Crystal & Space group & System & Functional & Result & experimental value \\
\hline
rhombohedral bismuth aluminum oxide BiAlO$_3$ & R$\bar{3}$ & - & r2SCAN+rVV10 & shear modulus 37 GPa; Young's modulus E 88 GPa & - \\
hexagonal boron oxide & P6$_1$ & - & r2SCAN0 & net spin moment 0.00 μB per atom & - \\
rhombohedral B$_2$BiFeO$_6$ & R$\bar{3}$ & - & a learned potential, on a structure that the potential relaxed and DFT didn't & MLIP-relaxed volume (no DFT relaxation) 10.64 Å³/atom; formation energy from a machine-learning potential on its own relaxed structure without DFT relaxation -2.103 eV atom⁻¹; energy relative to competing phases from a machine-learning potential, on a geometry optimized with the potential but not with DFT 25 meV/atom & - \\
Cs3Au3Sb2 & Cmme & - & HSE06 & calculated minimum direct energy gap 1.60 eV & - \\
V4NiP & P4/mcc & - & r²SCAN & volume 12.5 Å³/atom & - \\
hexagonal calcium nickel germanide CaNi$_3$Ge$_2$ & P6/mmm & - & r²SCAN & density 6.73 g/cm³; energy above the lowest-energy combination of other phases 41 meV/atom; cohesive energy per atom 4.40 eV atom⁻¹; density of states at the Fermi energy 0.71 per eV per atom & - \\
rhombohedral intermetallic Na$_2$Au$_3$Tl & R$\bar{3}$m & - & GGA-PBE & calculated energy band gap 0.00 eV & - \\
PbBeGeO4 & Cm & - & r²SCAN & enthalpy of formation -2.01 eV atom⁻¹ & - \\
orthorhombic CCoN$_2$NiO & Pmn2$_1$ & - & r²SCAN & volume 9.6 Å³/atom & - \\
KFe3SiO7 & P3 & transition: Curie & r2SCAN+U fit to orders & mean-field Curie temperature from energy mapping 848 K; Weiss constant from a fit to ordered spin states -844 K; magnon band width W$_{mag}$ (fit to spin configurations) 134 meV; spin-wave stiffness constant from a fit to the energies of magnetic configurations 288 meV Å² & - \\
rhombohedral As$_2$CsLu$_3$Se$_2$ & R$\bar{3}$m & - & r2SCAN+rVV10 & net spin moment 0.00 μB per atom & - \\
MnTcF6 & P42nm & - & HSE06 & calculated energy band gap 3.85 eV & - \\
Fe2RuSi & F-43m & - & r²SCAN & highest magnetic moment on any atom 2.92 μ_B; net magnetization 1.27 T; spin polarization ratio at the Fermi energy (absolute value) 44 %; energy of the lowest non-ferromagnetic order relative to the ferromagnetic state 81 meV per magnetic atom & Fe2RuSi (Fm-3m): saturation moment per atom = 1.218 μB (saturation magnetization at 5 K) \\
orthorhombic AlAsTeZn & Pmn2$_1$ & - & r2SCANh & net spin moment 0.00 μB per atom & - \\
monoclinic nickel iron bromide NiFeBr$_4$ & P2$_1$ & - & r2SCAN+U+rVV10 & energy above the lowest-energy combination of other phases 4 meV/atom & - \\
beta-manganese pyrovanadate & C2/m & - & GGA-PBE & density 3.88 g/cm³; energy above the lowest-energy combination of other phases -32 meV/atom; cohesive energy per atom 5.76 eV atom⁻¹ & density = 3.8 g/cm³ (thortveitite type, X-ray) \\
cubic silver selenide & Im$\bar{3}$m & - & GGA-PBE & density 2.15 g/cm³; energy above the lowest-energy combination of other phases 135 meV/atom; cohesive energy per atom 2.52 eV atom⁻¹ & Ag2Se (P212121): cohesive energy = 2.91 eV per atom (heats of formation); Ag2Se (orthorhombic, P212121): density = 8.2 g/cm³ \\
rhombohedral barium silver lead sulfide Ba$_2$Ag$_4$PbS$_5$ & R$\bar{3}$m & - & HSE06 & enthalpy of formation -0.93 eV atom⁻¹ & - \\
OsAsTe & P21 & - & r²SCAN & density 10.82 g/cm³; energy above the lowest-energy combination of other phases 85 meV/atom; cohesive energy per atom 4.61 eV atom⁻¹ & OsAsTe (arsenopyrite type, P21/c): density = 10.99 g/cm³ (298 K, X-ray density) \\
monoclinic rhodium(III) oxide & P2$_1$/m & - & r²SCAN & calculated energy band gap 0.82 eV & Rh2O3 (corundum, R-3c): optical gap = 1.22 eV (298 K, indirect, reflectance) \\
orthorhombic intermetallic Gd$_2$LuNi$_3$Pb$_3$ & Amm2 & - & r²SCAN & volume 20.7 Å³/atom & - \\
tetragonal potassium hexabromorhenate & I4/m & - & r2SCAN+rVV10 & calculated minimum direct energy gap 1.75 eV & - \\
BaSnSi3O9 & P-6c2 & - & r²SCAN & enthalpy of formation -2.89 eV atom⁻¹ & - \\
LaAgNb2O7 & I-4m2 & - & r²SCAN & density 5.58 g/cm³; energy above the lowest-energy combination of other phases 55 meV/atom; cohesive energy per atom 6.34 eV atom⁻¹ & - \\
hexagonal uranium titanium bismuth antimonide U$_3$TiBi$_3$Sb$_2$ & P6$_3$/mcm & - & r²SCAN & net spin moment 0.32 μB per atom & - \\
tetragonal niobium cobalt gallium germanide Nb$_5$Co$_9$Ga$_3$Ge$_2$ & I$\bar{4}$m2 & - & r²SCAN & enthalpy of formation -0.33 eV atom⁻¹ & - \\
orthorhombic sodium metasilicate & Cmc2$_1$ & - & r²SCAN & enthalpy of formation -2.56 eV atom⁻¹ & formation enthalpy = -1524.4 kJ/mol, or -2.6332 eV/atom (crystalline) \\
orthorhombic hafnium iron cobalt silicide Hf$_2$FeCo$_2$Si & Cmcm & - & r²SCAN & enthalpy of formation -0.50 eV atom⁻¹ & - \\
Cu3NbPdS4 & I222 & - & HSE06 & calculated minimum direct energy gap 1.82 eV & - \\
orthorhombic intermetallic Ca$_2$Pd$_2$Zn & Immm & - & GGA-PBE & density 5.46 g/cm³; energy above the lowest-energy combination of other phases -47 meV/atom; cohesive energy per atom 3.16 eV atom⁻¹; density of states at the Fermi energy 0.42 per eV per atom & - \\
rhombohedral lithium nickel beryllium boride LiNi$_2$Be$_8$B & R3m & - & r²SCAN & density 3.56 g/cm³; energy above the lowest-energy combination of other phases 63 meV/atom; cohesive energy per atom 4.15 eV atom⁻¹; density of states at the Fermi energy 0.17 per eV per atom & - \\
rock-salt HgTe & Fm-3m & - & the RPA on formation and cohesion (on PBEsol's orbitals) & RPA atomization energy per atom 1.27 eV atom⁻¹; RPA formation energy -0.04 eV atom⁻¹ & HgTe (F-43m): cohesive energy = 1.64 eV per atom, formation enthalpy = -0.176 eV/atom (298 K) \\